{"formula": "LiRhAl2", "sg": "Fm-3m, No. 225", "case": "lattice parameters set to LiRhGa2 values", "xc": "MS2", "calculated VBM–CBM gap [eV]": 0.00}
{"formula": "ScInSb2Te6", "case": "sheet", "xc": "LDA", "calculated VBM–CBM gap [eV]": 0.00}
{"formula": "TaCo2Al", "sg": "P4/mmm, No. 123", "case": "in the ferromagnetic phase", "xc": "GGA-PBEsol", "calculated VBM–CBM gap [eV]": 0.00}
{"formula": "BiAgO2", "sg": "P63/mmc, No. 194", "xc": "HSE03", "calculated VBM–CBM gap [eV]": 1.50}
{"formula": "ZnIn6SiN8", "sg": "Pm, No. 6", "xc": "r²SCAN", "calculated VBM–CBM gap [eV]": 0.37}
{"formula": "TiO2 (titanium dioxide)", "sg": "P42nm, No. 102", "experiment": "TiO2 (phase not stated): band gap = 3.2 eV (bulk)", "xc": "PBEsol+U", "calculated VBM–CBM gap [eV]": 2.12}
{"formula": "ZrPtSi", "sg": "F-43m, No. 216", "xc": "GGA-PBE", "calculated VBM–CBM gap [eV]": 1.34}
{"formula": "KCuSeO6", "sg": "P312, No. 149", "case": "under 12 GPa", "xc": "HSE", "calculated VBM–CBM gap [eV]": 1.78}
{"formula": "GaIn3N4", "sg": "Pm, No. 6", "xc": "LDA", "calculated VBM–CBM gap [eV]": 0.00}
{"formula": "Ba3Cd2Sb4", "sg": "C2/m, No. 12", "case": "uniaxial strain ε = +2% along [010]", "xc": "HSE03", "remark": "doubtful: the step to a band edge, which was taken from another method's bands, may not hold here", "calculated VBM–CBM gap [eV]": 0.00}
{"formula": "rutile tin dioxide", "sg": "P42/mnm, No. 136", "experiment": "band gap = 3.5 eV (rutile)", "xc": "GW (G0W0@PBE)", "calculated VBM–CBM gap [eV]": 2.40}
{"formula": "Cd2Ge2P3Cl3", "sg": "C2/m, No. 12", "xc": "optB88-vdW", "calculated VBM–CBM gap [eV]": 0.00}
{"formula": "WZrS2Te2", "sg": "Pm, No. 6", "case": "lattice parameters set to WMoS2Te2 values", "xc": "LDA", "calculated VBM–CBM gap [eV]": 0.00}
{"formula": "Zn2HfSiO6", "sg": "R3, No. 146", "xc": "HSE06@PBE", "calculated VBM–CBM gap [eV]": 5.39}
{"formula": "B2 TiRu", "sg": "Pm-3m, No. 221", "case": "uniaxial strain ε = +1% along [001]", "experiment": "unstrained TiRu (B2, Pm-3m): band gap = 0 eV (a metal, no gap)", "xc": "GGA-PBEsol", "calculated VBM–CBM gap [eV]": 0.00}
{"formula": "Cu2Sc2S3Se", "sg": "C2, No. 5", "case": "uniaxial strain ε = -3% along [100]", "xc": "PBE0", "calculated VBM–CBM gap [eV]": 2.85}
{"formula": "MnP-type platinum silicide", "case": "(001) in-plane biaxial strain of +3%, no out-of-plane cell relaxation", "experiment": "unstrained PtSi (B31, Pnma): band gap = 0 eV (a metal, no gap)", "xc": "AM05", "calculated VBM–CBM gap [eV]": 0.00}
{"formula": "GaAlN2", "sg": "Pm, No. 6", "xc": "HSE06@PBE", "calculated VBM–CBM gap [eV]": 4.30}
{"formula": "InAlSb2", "sg": "Cm, No. 8", "case": "biaxially strained by +1.5% in the (010) plane", "xc": "GGA-PBEsol", "calculated VBM–CBM gap [eV]": 0.23}
{"formula": "Cu2InGaS4", "sg": "I-4, No. 82", "xc": "PBEsol0", "calculated VBM–CBM gap [eV]": 2.12}
{"formula": "Li4SrSe2Br2", "sg": "P4/mmm", "case": "-1.5% uniaxial strain along [110]", "xc": "HSE06@PBE", "calculated VBM–CBM gap [eV]": 3.74}
{"formula": "SiCO4", "sg": "Cmmm, No. 65", "xc": "mBJ", "calculated VBM–CBM gap [eV]": 3.55}
{"formula": "WMoS2Se2", "sg": "Pm, No. 6", "case": "biaxially strained by +2% in the (001) plane", "experiment": "WMoS2Se2 (alloy, P63/mmc): optical gap = 1.74 eV (nanostructure, UV-Vis absorbance)", "xc": "HSE06@PBE", "calculated VBM–CBM gap [eV]": 0.91}
{"formula": "Co3NiSi8", "sg": "Pm-3m, No. 221", "case": "uniaxial strain ε = +2% along [110]", "xc": "LDA", "calculated VBM–CBM gap [eV]": 0.00}
{"formula": "Pb2SbNbO6", "sg": "Amm2, No. 38", "xc": "HSE06@PBE", "calculated VBM–CBM gap [eV]": 0.85}
{"formula": "Ca6SnPbO2", "sg": "Fm-3m, No. 225", "xc": "r²SCAN", "calculated VBM–CBM gap [eV]": 0.15}
{"formula": "GaAlBN3", "sg": "P3m1, No. 156", "case": "under 7.5 GPa", "xc": "HSE", "calculated VBM–CBM gap [eV]": 4.11}
{"formula": "SnPtS4", "case": "freestanding sheet, in-plane strain: +2%, biaxial", "xc": "HSE", "calculated VBM–CBM gap [eV]": 2.26}
{"formula": "cubic SrTiO3", "sg": "Pm-3m", "case": "+0.5% biaxial strain in the (001) plane", "experiment": "unstrained SrTiO3 (Pm-3m): band gap = 3.2 eV (bulk)", "xc": "r2SCANh", "calculated VBM–CBM gap [eV]": 2.91}
{"formula": "CdZnSe2", "sg": "P3m1, No. 156", "case": "uniaxial strain ε = -3% along [1-100]", "experiment": "unstrained CdZnSe2 (alloy, F-43m): band gap = 2.1 eV (experimental value quoted from Adachi's 2009 compilation)", "xc": "HSE06@PBE", "calculated VBM–CBM gap [eV]": 1.54}
{"formula": "Sc2InGaO6", "sg": "P-6m2, No. 187", "xc": "HSE", "calculated VBM–CBM gap [eV]": 3.98}
{"formula": "MoTe2 (molybdenum ditelluride)", "sg": "P21/m, No. 11", "case": "uniaxial strain ε = +0.5% along [010]", "experiment": "MoTe2 (P21/m): band gap = 0.01 eV (film, 1 layer, Arrhenius fit of resistance near charge neutrality)", "xc": "LDA", "calculated VBM–CBM gap [eV]": 0.00}